DFT (PBEsol) predicts that the (11-20) face of ordered Cd0.5Zn0.5O (P3m1) (5.1 Å thick film) has a mean distance to the nearest neighbour of 1.958 Å, a distance between the film's outermost nuclei of 3.632 Å and a shortest distance between two atoms of 1.861 Å.
HSE06@PBE predicts that the (11-20) face of Ag1 La1 O2 (R-3m) (3.8 Å thick film) has an electron affinity of 1.56 eV.
PBE+D3 predicts that the Zn_Ga^{0} defect in Ga4 Mg1 O8 Zn1 (F-43m) (cell size N_atoms = 28) has a calculated widest gap near the Fermi level of 2.102 eV and a calculated gap between filled and empty levels of 0.000 eV. As measured, undoped Zn0.5Mg0.5Ga2O4 (alloy, spinel, Fd-3m) has an optical gap of 4.75 eV (single crystal, pseudo-direct, optical absorption).
WC predicts that the Be_Al defect (site 4 of 5) in Al5 As4 Ga3 Sb4 (P3m1) (20% Be substitution) (remark: doubtful: a missing or small moment may come from starting with too little spin, or none) has a net spin moment of the cell of 0.000 μB and a largest spin moment on one atom of 0.000 μB.
DFT (PBEsol) gives the (100) face of D023 ZrAl3 (10.0 Å thick film) a mean distance to the nearest neighbour of 2.817 Å, a distance between the film's outermost nuclei of 8.342 Å and a shortest distance between two atoms of 2.781 Å.
DFT (PBEsol) predicts that a neutral Al vacancy (site 2 of 3) in In2GaAl3N6 (Cm) (36-atom cell) has a net spin moment of the cell of 3.001 μB and a largest spin moment on one atom of 0.422 μB.
DFT (PBEsol) predicts that ordered Sn0.4Ge0.6 (Cm) has a lattice constant a of 22.18 Å, a lattice constant b of 4.252 Å, a lattice constant c of 6.014 Å and a β of the conventional cell of 105.7 °.
PBE+D3(BJ)+SOC predicts that a sheet of Cu1 I1 (P3m1) (2L) has a hole mass (harmonic mean over directions) of 0.415 m_e.
DFT-LDA predicts that the In_Al defect in wurtzite AlN (1/18 substitution) (remark: doubtful: it includes the strain energy of another functional's geometry) has a substitution energy of 3.73 eV.
r2SCAN meta-GGA gives the Mg_Zn^{0} defect in ordered Mg0.5Zn0.5O (P4/mmm) (32-atom supercell at -0.75% equibiaxial strain parallel to (001), pure elements as reservoirs) (remark: doubtful: it includes the strain energy of another functional's geometry) a defect formation energy of -2.97 eV.
AM05 gives MgSiO3 (C2/m) a calculated band gap of 4.31 eV. Measurements on MgSiO3 (enstatite, Pbca) find a band gap of 8.8 eV (300 K, normal-incidence specular reflectance).
DFT (PBE) predicts that the (11-20) face of C1 Ge2 Sn3 (P3m1) (8.3 Å thick film) has a mean distance to the nearest neighbour of 2.431 Å, a distance between the film's outermost nuclei of 7.432 Å and a shortest distance between two atoms of 2.115 Å.
r2SCAN+SOC gives PtTe2 (P-3m1) (remark: doubtful) a mean Fermi velocity of 5.147 10⁵ m/s.
r2SCAN+D3(BJ) predicts that a sheet of H1 Si1 (P-3m1) (1-layer) has an energy of formation of 0.08 eV per atom.
rigid-ion Morse (force field) gives the (010) surface of Zn2SiO4 (Pbam) (9.4 Å film) a surface energy of 1.62 J/m².
rVV10 gives a sheet of orthorhombic Bi2Se3 (2L) a calculated smallest direct gap of 0.963 eV. In the lab, Bi2Se3 (tetradymite-type layered, R-3m) shows an optical gap of 0.58 eV (few layers, film, 4 layers, optical absorption).
DFT (PBE) gives Al1 In1 N3 Y1 (Cm) a mean distance from In to its 4 nearest neighbours of 2.156 Å.
DFT-LDA predicts that the (001) surface of LiF (Fm-3m) (5.9 Å film) has a mean distance to the nearest neighbour of 1.933 Å, a distance between the film's outermost nuclei of 3.939 Å and a shortest distance between two atoms of 1.914 Å.
DFT (PBEsol) predicts that the W_Nb defect in Mn1 Nb1 O4 (Cmmm) (1/6 substitution) has a substitution energy of 2.13 eV.
PBE+D3(BJ) gives the V_Sb^{0} defect (next to 1 Ga and 3 In) in Ga1 In2 Sb3 (P3m1) (24-atom cell, chemical potentials of the pure elements) (remark: doubtful: it includes the strain energy of another functional's geometry) a defect formation energy of 2.00 eV.
DFT (PBE) predicts that a (10-10) film of MgCd2Zn3O6 (about 10 Å thick ({11-20} on the underlying hexagonal axes), with Ge for the outermost Cd) has an electron affinity of 4.22 eV.
HSE06@PBE gives the (111) surface of vacancy-ordered double perovskite Cs2TeCl6 (Fm-3m) (6.0 Å film) an ionization potential of 6.55 eV.
DFT (PBE) gives the (11-20) face of Al2 C1 Te1 (R3m) (9.2 Å thick film) a calculated smallest direct gap of 0.633 eV.
DFT-LDA predicts that the (10-10) face of Br6 Mg1 Sn2 (P-31m) (6.1 Å thick film) has a calculated band gap of 2.23 eV.
r2SCAN meta-GGA predicts that a neutral Al vacancy (site 6 of 6) in Ti2TaNbAl12 (Pmmm) (32-atom cell, from the pure elements) has a defect formation energy of 2.99 eV.
DFT (PBEsol) gives a sheet of Pt3 S8 Ta1 (remark: doubtful: it includes the strain energy of another functional's geometry) an energy of formation of -0.48 eV per atom.
PET-OMat-S (machine-learned potential) gives the Ce_Si defect in beta-Si3N4 (1/12 substitution) a substitution energy of 2.67 eV.
PBE+D3(BJ) gives Nb1 S2 Se2 Ta1 (Cm) an energy of formation of -1.00 eV per atom.
MACE-MPA-0 (machine-learned potential) predicts that C1 Ta1 V1 (P3m1) (remark: without LO-TO splitting) has a top optical phonon of 537 cm⁻¹.
DFT-LDA predicts that a neutral O interstitial in SiO2 (P6322) (36-atom cell, O-rich) (remark: doubtful: it includes the strain energy of another functional's geometry) has a defect formation energy of 3.37 eV.
HSE06 hybrid DFT predicts that a sheet of Ge4 H1 (Br substituted for the outermost H atoms) has an electron affinity of 5.17 eV.
DFT-LDA gives the O_i^{0} defect in As1 Si1 Ta1 (P4/nmm) (cell size N_atoms = 24) a density of states within about 0.4 eV of the Fermi level of 0.260 states/eV per atom.